Computed values

We ran LDA on C6Cl2N2S4 (P21/c) and found that its calculated VBM–CBM gap is 0.89 eV.
When cubic GaCo6MgC2 (Fm-3m) (uniaxial strain ε = +1.5% along [111]) is calculated with r2SCAN, the calculated VBM–CBM gap is 0.00 eV.
When orthorhombic C16H8Se3 (P212121) is calculated with r²SCAN+D3(BJ), the me* is 3.08 m0.
When PbSnSTe (P2/m) is calculated with vdW-DF3-opt1 (remark: doubtful: it includes the strain energy of another functional's geometry), the formation energy from the elements is -0.45 eV atom⁻¹.
When InSe (P63/mmc) is measured, the band gap is 1.34 eV (as the energy of the lowest free exciton, at 17 K, by optical absorption, on a single crystal). We ran HSE06+D3 on β-indium monoselenide (P63/mmc) and found that its calculated VBM–CBM gap is 1.27 eV.
When tetragonal PdMoWV (I4mm) is calculated with PBEsol, the formation energy from the elements is -0.05 eV atom⁻¹.
We ran PBEsol on tetragonal Sn2HgSe3 (I4/mmm) and found that its formation energy from the elements is -0.33 eV atom⁻¹.
We ran r2SCAN on hexagonal ordered Hf2Te0.5S0.5 (P-6m2) (P-6m2-ordered, unlike-pair fraction 0%) and found that its average DOS within approximately ±0.4 eV of the Fermi level is 0.385 states/eV per atom.